| compound | symmetry | case | functional | remark | result | expt. |
|---|---|---|---|---|---|---|
| orthorhombic intermetallic Cu₂In | #62 | - | DFT-PBEsol | - | near-Fermi-level density of states (DOS, window half-width ≈ 0.4 eV) 0.255 states/eV per atom | - |
| orthorhombic C₁₃H₆F₃I₂N | #19 | at 2 GPa | B1WC | - | calculated bandgap energy 3.01 eV | - |
| trigonal intermetallic IrCo₄Ni | #156 | - | DFT (LDA) | - | ΔHf 0.08 eV atom⁻¹ | - |
| Pt3SSe5 | P31m | +0.5% uniaxial strain along [11-20] | CHGNet 0.3.0+D3(BJ) (machine-learned potential) | doubtful: it relaxed to a cell whose proportions differ from the given one's by over 8% | volume per atom 18.9 A^3/atom | - |
| Y3SiN | Pm-3m | - | DFT-PBEsol | doubtful | ΔHf -1.06 eV atom⁻¹ | - |
| tetragonal intermetallic Zr₄Pd₅In | #123 | - | DFT-r2SCAN | - | near-Fermi-level density of states (DOS, window half-width ≈ 0.2 eV) 0.912 states/eV per atom | - |
| orthorhombic ordered In₀.₅Al₀.₅As₀.₅Sb₀.₅ | #26 | - | DFT-PBEsol | - | volume per atom 28.4 A^3/atom | - |
| orthorhombic strontium scandium fluoride (SrScF₅) | #71 | - | DFT-PBEsol | - | ΔHf -3.92 eV atom⁻¹ | - |
| monoclinic CdI₂O₂Pb₂ | #12 | - | DFT-HSE06 | - | calculated bandgap energy 3.04 eV | - |
| cuprite Cu₂O | - | +2.25% shear strain between [110] and [001] | DFT-PBEsol | - | conduction-band effective mass 0.97 m₀ | unstrained Cu2O (Pn-3m): electron mass 0.96 m_e |
| monoclinic PSi₂Te₃Y₆ | #12 | +3% biaxial strain in the (001) plane | DFT-r2SCAN | - | volume per atom 28.0 A^3/atom | - |
| Ca2Al3Ga5 | Amm2 | - | DFT-PBEsol | - | volume per atom 20.2 A^3/atom | - |
| monoclinic HgPb₂S₂Te | #8 | - | CAM-B3LYP | - | calculated bandgap energy 3.38 eV | - |
| cubic potassium calcium lead iodide (K₂CaPbI₆) | #225 | on the lattice of K2CaPbBr6 | DSH | - | calculated bandgap energy 4.47 eV | - |
| trigonal Ge₃SSe₃Te₂ | #156 | -3.6% biaxial strain in the (0001) plane, other dimensions held | rev-vdW-DF2 | - | near-Fermi-level density of states (DOS, window half-width ≈ 0.2 eV) 0.412 states/eV per atom; elastic strain energy 26.54 meV atom⁻¹; average of the two in-plane principal stresses (tension taken as positive) -5.636 GPa | - |
| monoclinic intermetallic Rh₂Ni₄In₇Sn | #6 | - | DFT-PBEsol | - | ΔHf -0.09 eV atom⁻¹ | - |
| orthorhombic zirconium chromium antimonide (ZrCrSb) | #62 | - | mBEEF | doubtful: it includes the strain energy of another functional's geometry | ΔHf -0.47 eV atom⁻¹ | - |
| orthorhombic GePtRu₃Si₂Zr₂ | #38 | - | BEEF-vdW | - | volume per atom 15.7 A^3/atom | - |
| M-type LuO₄Ta | - | +0.5% biaxial strain in the (001) plane | DFT-HSE06 | - | volume per atom 12.0 A^3/atom | unstrained LuO4Ta (P2/c): volume 11.92 Å³/atom (diffraction) |
| monoclinic zirconium aluminum carbide (Zr₂Al₂C₃) | #12 | - | MACE-MPA-0 (machine-learned potential) | - | Hill-averaged shear modulus GH 108.4 GPa; VRH Young's modulus 269.6 GPa; Hill-averaged Poisson ratio 0.244; longitudinal sound velocity vl (polycrystalline) 8.055 km s⁻¹; transverse elastic wave velocity in the polycrystal 4.688 km s⁻¹; Debye temperature (elastic) 656.7 K | - |
| orthorhombic palladium silver copper oxide (PdAgCuO₄) | #74 | - | DFT-r2SCAN | - | cell parameter a 5.607 angstrom; lattice parameter b 6.176 angstrom; c-axis lattice parameter 9.570 angstrom; calculated density 6.851 g/cm^3; average nearest-neighbor distance ⟨dNN⟩ 1.992 angstrom; shortest Cu–neighbor distance in the first coordination shell 1.913 angstrom | - |
| SrCaS2O8 | R-3 | +0.8% uniaxial strain along [0001] | DFT-PBEsol | - | harmonic mean of the directional hole effective masses 2.660 m₀; elastic strain energy 0.034 meV atom⁻¹; applied uniaxial stress (σ > 0 for tension) 0.367 GPa | - |
| Cs2Rb2NiPdSe4 | Pmm2 | - | DFT-PBEsol | doubtful | harmonic mean of the directional hole effective masses 1.996 m₀ | - |
| cubic cesium lithium indium chloride (Cs₂LiInCl₆) | #225 | on the lattice of Cs2LiFeCl6 | WC | - | conduction-band effective mass 0.48 m₀ | - |